[DFT (PBEsol)] ScAl₂N₃ (P3m1): lowest optical phonon at the zone centre (negative if imaginary) = 79.19 cm⁻¹, mean electronic relative permittivity = 5.532, long-wavelength refractive index (mean over directions) = 2.352, birefringence (extraordinary less ordinary index) = -0.011
[r2SCAN+rVV10] 1T-TaSe2 (P-3m1), -4.5% biaxial strain in the (0001) plane: volume = 21 Å³/atom [experimental value: unstrained TaSe2 (P63/mmc): volume = 21.75 Å³/atom (diffraction)]